Simulation summary

## hexagonal Ta₂W₃CN₄ (P6̄m2), keeping the Ta₂Nb₃CN₄ lattice
DFT (PBEsol) results
average distance from each atom to its closest neighbor: 2.198 Å
avg. NN distance at the W site (6 neighbors): 2.195 Å

## monoclinic HfSiO₄ (P2₁/m)
r2SCAN meta-GGA results
VRH shear modulus G: 72.89 GPa
VRH Young's modulus: 189.1 GPa
Poisson's ratio (Voigt–Reuss–Hill average): 0.297
aggregate compressional wave velocity VP: 5.971 km s⁻¹
shear sound speed (polycrystalline): 3.207 km s⁻¹
measured: HfSiO4 (I41/amd): Young's modulus = 297 GPa (powder, nanoindentation)

## tetragonal MoFe₃Si₂ (P4/mmm)
HSE06 hybrid DFT results
E_form: 0.24 eV per atom

## NiAs-type TiS, -2.4% equibiaxial strain in (101̄0)
vdW-DF3-opt1 results
remark: doubtful: the average over energy may be far from the value at the Fermi level itself, and can even change the other way
density of states N(E) averaged over approximately EF ± 0.2 eV: 0.583 states/eV per atom

## cubic Na₂PbZnF₆ (Fm3̄m)
DFT (PBEsol) results
lowest optical-branch frequency at the BZ center (negative for an imaginary mode): -132.0 cm^-1
orientationally averaged electronic relative permittivity εr,∞: 2.542
n∞ (orientational average): 1.594
birefringence Δn (ne − no): 0.000

## trigonal ZnCd₅Se₆ (P31m)
mTASK results
calculated band gap Eg: 2.32 eV

## orthorhombic LaCoSi₃ (Fmm2)
r2SCAN+rVV10 results
density of states N(E) averaged over approximately EF ± 0.4 eV: 0.339 states/eV per atom

## tetragonal CaRhSn₅ (P4/mmm)
HSE06 hybrid DFT results
E_form: -0.38 eV per atom

## tetragonal GaAl₂BN₄ (I4̄)
DFT (PBEsol) results
shear sound speed (polycrystalline): 5.853 km s⁻¹
θD from elastic constants: 916.5 K

## trigonal RbLiHgF₆ (P312)
HISS results
atomic volume: 17.5 Å³/atom

## rhombohedral Rb₃AlGa₂Bi₃H₃ (R3)
r2SCAN meta-GGA results
direction-averaged hole mass mh (harmonic mean): 0.055 m_0
mixing enthalpy with respect to P3m1 RbGaBiH and P3m1 RbAlBiH: 1.962 meV per atom

## hexagonal ZrNbAlC (P6₃mc)
MACE-MPA-0 (machine-learned potential) results
VRH shear modulus G: 82.63 GPa
VRH Young's modulus: 207.7 GPa
single-crystal elastic constant C11: 242.9 GPa
single-crystal elastic constant C12: 88.69 GPa
single-crystal elastic constant C13: 91.72 GPa
single-crystal elastic constant C33: 252.4 GPa

## tetragonal VGe₂ (I4/mmm)
AM05 results
density of states N(E) averaged over approximately EF ± 0.2 eV: 0.421 states/eV per atom
average vF: 4.855 10⁵ m/s

## Sc3C2 (R-3m), on the lattice of Sc3N2
r2SCAN meta-GGA results
remark: without LO-TO splitting
ω_max(Γ): 676 cm^-1

## tetragonal SrGeSSe (P4/mmm)
DFT (PBEsol) results
atomic volume: 24.8 Å³/atom

## monoclinic In₆Bi₃Te₂Se (C2/m)
TPSS results
density of states N(E) averaged over approximately EF ± 0.4 eV: 0.410 states/eV per atom